Calculated properties

Crystal & Symmetry & System & Functional & Mean atomic volume [Å³/atom] & experiment \\
\hline
Zn3Sb2 & Pn-3m & at 3 GPa & SevenNet-0 (machine-learned potential) & 24.5 & - \\
B20 FeSi & - & - & RPBE & 11.2 & - \\
Y$_2$Ge$_2$Te$_5$ & P-3m1 & - & rev-vdW-DF2 & 30.9 & - \\
SnSi$_2$Ge$_3$ & Imm2 & ε$_{biax}$ = -1.2% in the (001) plane & GFN1-xTB (tight binding) & 24.2 & - \\
high-temperature clinoenstatite (MgSiO$_3$) & - & uniaxial strain ε = +0.5% along [100] & rigid-ion Morse (force field) & 11.1 & unstrained MgSiO3 (Pbca): volume 10.41 Å³/atom (diffraction) \\
ordered Sn$_{0.3}$Si$_{0.7}$ & R3m & ε$_{biax}$ = -0.8% in the (0001) plane & GFN1-xTB (tight binding) & 24.5 & - \\
IrPt$_2$PdSi$_4$ & Pm & ε$_{biax}$ = +2% in the (001) plane & SevenNet-0 (machine-learned potential) & 15.4 & - \\
epsilon-W$_2$C & - & - & PET-OMAD-S (machine-learned potential) & 12.4 & - \\
Li3Fe3TeO8 & R-3m & -0.8% uniaxial strain along [0001] & DFT (PBEsol) & 10.2 & - \\
LiF & Fm-3m & - & DFT (r2SCAN) & 7.9 & volume 8.17 Å³/atom (diffraction) \\
PtPb$_4$ & P4/nbm & pressurized to 3 GPa & PET-OMAD-S (machine-learned potential) & 25.4 & PtPb4 (P4/nbm) at ambient pressure: volume 26.55 Å³/atom (diffraction) \\
CdPbS$_2$ & P4/mmm & pressurized to 2 GPa & PET-MAD-S 1.6 (machine-learned potential) & 23.0 & - \\
InBN$_2$ & P3m1 & pressurized to 4 GPa & DFT (r2SCAN) & 10.3 & - \\
ordered Mg$_{0.75}$Zn$_{0.25}$S & P-6m2 & - & DFT (PBEsol) & 20.4 & - \\
CaTi$_2$S$_4$ & Fd-3m & - & PET-OMat-S (machine-learned potential) & 22.0 & - \\
ordered CuInS$_{1.5}$Se$_{0.5}$ & C2 & - & PBE+D4+U & 21.9 & - \\
Zr$_3$Se$_4$Te$_2$ & P3m1 & - & rVV10 & 27.8 & - \\
Au & Fm-3m & - & DFT-LDA & 16.7 & volume 16.88 Å³/atom (293 K, diffraction) \\
CoNiCuIn & F-43m & - & MACE-MPA-0 (machine-learned potential) & 13.5 & - \\
Zr$_2$SnPtS$_8$ & C2/m & ε$_{biax}$ = +2.4% in the (100) plane & PET-OMAD-S (machine-learned potential) & 22.3 & - \\
GaAl2PAs2 & Cm & -1.5% biaxial strain in the (001) plane & SevenNet-0+D3(BJ) (machine-learned potential) & 21.6 & - \\
HgZnS2 & P3m1 & at 4 GPa & SevenNet-l3i5+D3(BJ) (machine-learned potential) & 21.4 & - \\
3C-SiC & F-43m & ε$_{biax}$ = +2.25% in the (110) plane & PET-OMAD-S (machine-learned potential) & 10.7 & unstrained SiC (F-43m): volume 10.35 Å³/atom (diffraction) \\
cotunnite-type CaH$_2$ & - & - & DFT (PBE) & 11.9 & volume 11.98 Å³/atom (diffraction) \\